Computed values

ClHgI2 [P1] | r²SCAN+rVV10 shifted to the HSE06 gap | index of refraction at 589 nm for light polarized 19° from the c-axis: 1.99 | refractive index at 589 nm in a direction 36° from the b axis: 2.37 | n(589 nm) at 46° from the a axis: 3.11
LiLuRb2Sb2 [Ibam] | r²SCAN+rVV10 shifted to the HSE06 gap | refractive index for 589 nm light polarised parallel to the a-axis: 2.94 | n_b(589 nm): 2.80 | RI at 589 nm (along c): 3.22
C12H10N2O4S [P-1] | r²SCAN+rVV10 shifted to the HSE06 gap | index of refraction at 589 nm for light polarized 24° from the c-axis: 1.74 | n(589 nm) at 50° from the a axis: 1.93 | refractive index at 589 nm in a direction 22° from the b axis: 2.04
RbKPtC2 [P3m1] | r²SCAN shifted to the HSE06 gap | real part of the refractive index at 589 nm with the electric field perpendicular to c: 2.04 | RI at 589 nm (along c): 4.37
Fr2Ga2SeS3 [P1] | r²SCAN+rVV10 shifted to the HSE06 gap | n(589 nm) nearly ⊥ ab: 2.06 | refractive index at 589 nm in a direction 10° from the b axis: 2.09 | refractive index for 589 nm light polarised parallel to the a-axis: 2.19
CsGdO8S2 [P-3] | r²SCAN shifted to the HSE06 gap | real part of the refractive index at 589 nm with the electric field perpendicular to c: 1.52 | RI at 589 nm (along c): 1.54
AcFI2 [R3m] | r²SCAN shifted to the HSE06 gap with spin–orbit coupling | real part of the refractive index at 589 nm with the electric field perpendicular to c: 2.04 | RI at 589 nm (along c): 2.10
CrO5Y2 [Pnma] | r²SCAN+U shifted to the HSE06 gap | refractive index for 589 nm light polarised parallel to the a-axis: 2.05 | n_b(589 nm): 2.06 | RI at 589 nm (along c): 2.07
AuInSe2 [P-421m] | r²SCAN+rVV10 shifted to the HSE06 gap | real part of the refractive index at 589 nm with the electric field perpendicular to c: 3.02 | RI at 589 nm (along c): 3.13
Cu2Pt3O8 [P-1] | r²SCAN shifted to the HSE06 gap | index of refraction at 589 nm for light polarized 19° from the c-axis: 2.90 | n(589 nm) at 25° from the a axis: 3.02 | refractive index at 589 nm in a direction 36° from the b axis: 3.29
Ga2O4Sr [P21] | r²SCAN shifted to the HSE06 gap | index of refraction at 589 nm for light polarized 14° from the c-axis: 1.74 | n_b(589 nm): 1.77 | n(589 nm) at 18° from the a axis: 1.77
wolframite-type MgMoO4 [P2/c] | r²SCAN shifted to the HSE06 gap | n_b(589 nm): 2.21 | n(589 nm) at 22° from the a axis: 2.36 | index of refraction at 589 nm for light polarized 22° from the c-axis: 2.39; vs observed: MgMoO4 (C2/m): refractive index 1.84 (powder, at 589 nm, greatest principal value, grain immersion in white light)
Au2MgO16S4 [Fdd2] | r²SCAN shifted to the HSE06 gap | refractive index for 589 nm light polarised parallel to the a-axis: 2.01 | n_b(589 nm): 1.69 | RI at 589 nm (along c): 2.04
TlCuSbBr6 [C2] | r²SCAN+rVV10 shifted to the HSE06 gap | n(589 nm) at 23° from the a axis: 1.98 | index of refraction at 589 nm for light polarized 18° from the c-axis: 2.26 | n_b(589 nm): 2.64
Cs3Np2RbTe6 [C2/m] | r²SCAN+rVV10 shifted to the HSE06 gap | n(589 nm) nearly ⊥ ab: 2.42 | n(589 nm) at 10° from the a axis: 2.63 | refractive index at 589 nm in a direction 6° from the b axis: 2.80
CuHPuSb [P3m1] | r²SCAN shifted to the HSE06 gap | real part of the refractive index at 589 nm with the electric field perpendicular to c: 4.05 | RI at 589 nm (along c): 3.50
YN [P63/mmc] | r²SCAN shifted to the HSE06 gap | real part of the refractive index at 589 nm with the electric field perpendicular to c: 2.53 | RI at 589 nm (along c): 3.11
CsF6PuRb2 [P21/c] | r²SCAN shifted to the HSE06 gap | n_b(589 nm): 1.46 | n(589 nm) nearly ⊥ ab: 1.46 | n(589 nm) at 4° from the a axis: 1.47
defect chalcopyrite In2Te4Zn | r²SCAN shifted to the HSE06 gap with spin–orbit coupling | real part of the refractive index at 589 nm with the electric field perpendicular to c: 3.53 | RI at 589 nm (along c): 3.44
F9Li2Rb3Ti [P-3m1] | r²SCAN shifted to the HSE06 gap | real part of the refractive index at 589 nm with the electric field perpendicular to c: 1.49 | RI at 589 nm (along c): 1.50
Cs3Mo2NaO8 [P-3m1] | r²SCAN shifted to the HSE06 gap | real part of the refractive index at 589 nm with the electric field perpendicular to c: 1.80 | RI at 589 nm (along c): 1.83
CuFrS4Y2 [Cmcm] | r²SCAN shifted to the HSE06 gap | refractive index for 589 nm light polarised parallel to the a-axis: 2.55 | n_b(589 nm): 2.45 | RI at 589 nm (along c): 2.60
Ca2CmO4 [Pbam] | r²SCAN shifted to the HSE06 gap | refractive index for 589 nm light polarised parallel to the a-axis: 2.22 | n_b(589 nm): 2.70 | RI at 589 nm (along c): 2.26
Ga2TeS2 [I41md] | r²SCAN+rVV10 shifted to the HSE06 gap | real part of the refractive index at 589 nm with the electric field perpendicular to c: 2.65 | RI at 589 nm (along c): 2.67